Computed values

Task: estimate the r2SCAN meta-GGA result for Ba4BiO6 (R-3c).
Answer: V/N 19.1 Å³ per atom

Q: What does the spin-polarised Bethe-Salpeter equation (on G0W0's levels from HSE06) give for MgNi4O8 (R-3m, No. 166)?
A: The lowest d–d excitation energy from the Bethe–Salpeter equation is 1.35 eV.

Task: estimate the r²SCAN+U result for wolframite-type MnMoO4 (P2/c, No. 13).
Answer: total magnetic moment per atom 0.00 Bohr magnetons per atom

Q: What does r²SCAN+U give for Ruddlesden–Popper Ca3Mn2O7 (Cmc21, No. 36)?
A: The calculated smallest valence-to-conduction band separation at the same k-point is 1.59 eV.
Experiment gives Ca3Mn2O7 (Cmc21) a band gap of 1.29 eV (polycrystal, 295 K, diffuse reflectance).

Q: What does r2SCAN meta-GGA give for a (1 1 2)-oriented surface of MnAu2 (I4/mmm, No. 139)?
A: The surface energy σ is 1.22 J m-2.

Q: What does r²SCAN+rVV10 give for a (0 1 0)-oriented surface of Cu2ZnSiTeSe3 (P1, No. 1)?
A: The surface energy σ is 0.53 J m-2.

Q: What does r2SCAN meta-GGA give for CeFe2GeC (Cmcm)?
A: The total magnetic moment per atom is 0.00 Bohr magnetons per atom.

Q: What does r²SCAN+rVV10 give for HgIn6Te4 (P-1)?
A: The shear modulus μ is 12 GPa and the E-modulus is 32 GPa.